Computed values

## SnSi4Ge4C in Cm
hybrid DFT (HSE06) results
computed VBM–CBM gap: 0.00 eV

## silver(II) fluoride(100) in I4/mcm, 8.3 Å film
DFT (PBEsol) results
computed VBM–CBM gap: 0.19 eV
measured: bulk AgF2 (alpha-AgF2, Pbca): band gap = 2.2 eV (ceramic, spectroscopic ellipsometry)

## Cd2HgS2Te(100) in I-4m2, 6.5 Å film
sX-LDA results
computed VBM–CBM gap: 1.32 eV

## GdNi4As2(100) in P42/mnm, 7.2 Å film
PBEsol+DMFT results
remark: 4f levels left out
computed VBM–CBM gap: 0.00 eV

## gallium(II) sulfide in Pnnm
r2SCAN+D3(BJ) results
computed VBM–CBM gap: 2.14 eV
measured: GaS (beta, hexagonal layered, P63/mmc): band gap = 2.62 eV (single crystal, 10 K, optical transmission)

## α-cobalt(0001) in P63/mmc, 9.9 Å film
LDA (VWN) results
computed VBM–CBM gap: 0.00 eV
measured: bulk Co (P63/mmc): band gap = 0 eV (a metal, no gap)

## MoRh2Zn(110) in P4/mmm, 7.9 Å film
r2SCAN+rVV10 results
computed VBM–CBM gap: 0.00 eV

## Ta2CrS5Se in Cm, sheet, 2 layers
rVV10 results
computed VBM–CBM gap: 0.00 eV

## Ca3Pt4Ga2 in C2/m, (010) surface, 4.2 Å film
hybrid DFT (HSE06) results
computed VBM–CBM gap: 0.00 eV

## Fe2Co2PtNi(10-10) in P-3m1, 14.0 Å film
r2SCAN+rVV10 results
computed VBM–CBM gap: 0.00 eV

## vanadium nitride(110) in I41md, 6.6 Å film
HISS results
computed VBM–CBM gap: 1.29 eV
measured: bulk VN (NaCl type, Fm-3m): band gap = 0 eV (a metal, no gap)

## WMoIrAg, (001) film, about 10 Å thick (on the ordered crystal's own axes)
hybrid DFT (HSE06) results
computed VBM–CBM gap: 0.00 eV